First-principles data

Zr2AsSe2 (R-3m) / r2SCAN+rVV10 / E$_{form}$ -1.46 eV per atom
hexagonal Y2O2S (P-3m1) / PBEsol, harmonic / softest optical mode frequency at q = 0 in GGA-PBEsol (negative if unstable) 141 1/cm / highest Γ-point phonon frequency without LO-TO splitting (PBEsol) 460 1/cm / minimum phonon wavenumber over wave vectors that double the unit cell (DFT-PBEsol, negative when imaginary) 82 1/cm / GGA-PBEsol frequency of the leading phonon instability (negative, 0 if absent) 0 1/cm / ω$_{max}$ (PBEsol phonons) 559 1/cm / average phonon frequency (PBEsol) 287 1/cm
SnHfCd$_{2}$O$_{6}$ (R3) / r2SCANh / V/N 13.0 Å^3/atom
AgCaI$_{3}$ (C2/m) / r2SCAN+rVV10 / magnetization M 0.00 μ_B/atom
lithium oxide (Li$_{2}$O) (P4/n) / r²SCAN / ρ 2.01 g/cc / E$_{hull}$ (compound itself excluded from the hull) 63 meV atom⁻¹ / E$_{coh}$ 3.92 eV per atom [observed: Li2O (Fm-3m): density = 2.013 g/cm³ (298 K), cohesive energy = 1168 kJ/mol (atomization energy of the solid, per formula unit)]
BiAgCs$_{2}$ (Cmme) / HSEsol / magnetization M 0.00 μ_B/atom
Li4Ag2In (C2/m) / r2SCAN+rVV10 / V/N 17.0 Å^3/atom
Ag$_{2}$KSiTe$_{4}$ (I$\bar{4}$2m) / r²SCAN / computed E$_{g}$ 0.00 eV
SnPbTl$_{2}$F$_{6}$ (P1) / r2SCAN+rVV10 / rigidity modulus 9 GPa
CoWO4·H2O (P-1) / r2SCAN+U / E$_{form}$ -1.63 eV per atom
Fe2O3 (C2/c) / r2SCAN+U / computed E$_{g}$ 2.35 eV [observed: Fe2O3 (α): band gap = 2.2 eV (300 K, indirect)]
SnBiNaS$_{4}$ (P4$_{1}$22) / r²SCAN / magnetization M 0.00 μ_B/atom
Al$_{2}$CoNiO$_{6}$ (R3) / r2SCAN+U / rigidity modulus 129 GPa / Young's modulus E 326 GPa
LuPbNaF$_{6}$ (P$\bar{6}$2c) / PBE0 / computed E$_{g}$ 6.55 eV
VMgF$_{4}$ (I4$_{1}$md) / r2SCAN+U / V/N 11.7 Å^3/atom
Sr2Ta2O7 (Cmc21) / r²SCAN / ρ 7.00 g/cc / E$_{hull}$ (compound itself excluded from the hull) -11 meV atom⁻¹ / E$_{coh}$ 6.91 eV per atom
Lu$_{4}$LaN$_{5}$ (R$\bar{3}$m) / r²SCAN / V/N 14.2 Å^3/atom
Cs3Bi2I6Cl3 (P-3m1) / PBE / ρ 4.40 g/cc / E$_{hull}$ (compound itself excluded from the hull) 16 meV atom⁻¹ / E$_{coh}$ 2.54 eV per atom
ScBe2C2 (P-3m1) / r²SCAN / ρ 3.17 g/cc / E$_{coh}$ 5.71 eV per atom / N(E$_{F}$) 0.35 per eV per atom
Re$_{3}$Ta$_{3}$K$_{2}$Se$_{6}$ (P$\bar{6}$) / HSE06 / computed E$_{g}$ 1.12 eV
VMnO$_{3}$ (Cc) / r2SCAN+U / ρ 4.93 g/cc
potassium trichloride (KCl$_{3}$) (P4/mmm) / r²SCAN / V/N 32.1 Å^3/atom
germanium dioxide (GeO$_{2}$) (I$\bar{4}$m2) / PBE / V/N 25.8 Å^3/atom [observed: GeO2 (P42/mnm): volume = 9.22 Å³/atom (diffraction)]
Lu$_{2}$LiNaO$_{4}$ (Cccm) / HSE06 / magnetization M 0.00 μ_B/atom
NiMgRb$_{2}$Cl$_{6}$ (P$\bar{3}$m1) / r2SCAN+rVV10 / ρ 3.21 g/cc / E$_{hull}$ (compound itself excluded from the hull) 10 meV atom⁻¹ / E$_{coh}$ 3.59 eV per atom
CaMg3GeN4 (Cm) / r²SCAN / magnetization M 0.00 μ_B/atom
BSF (P$\bar{3}$m1) / rev-vdW-DF2 / V/N 13.9 Å^3/atom
Zn$_{9}$Sm (P6/mmm) / r2SCAN+rVV10 (remark: 4f levels left out) / computed E$_{g}$ 0.00 eV
monoclinic LiCoO2 (lithium cobalt oxide) (C2/m) / HSE06 / computed E$_{g}$ 1.53 eV
K$_{3}$RbCl$_{4}$ (Im$\bar{3}$m) / r2SCAN+rVV10 / magnetization M 0.00 μ_B/atom
CsRbPd (Pnma) / HSE06 / computed E$_{g}$^dir 1.16 eV
GdPd2Bi (I4/mmm) / r²SCAN / ρ 11.58 g/cc / E$_{coh}$ 4.36 eV per atom / N(E$_{F}$) 0.262 per eV per atom